First-principles data

Calculations on ZrNb3Si4 (zirconium niobium silicide) (Pmm2) with PET-OMAD-S (machine-learned potential) yield a V/N of 16 Å³ per atom.

Calculations on zirconium titanate (ZrTiO4) (R-3m) with LDA yield a calculated direct band gap of 1.803 eV. Experiment gives ZrTiO4 (alloy, Pbcn) a band gap of 3.65 eV (diffuse reflectance at room temperature).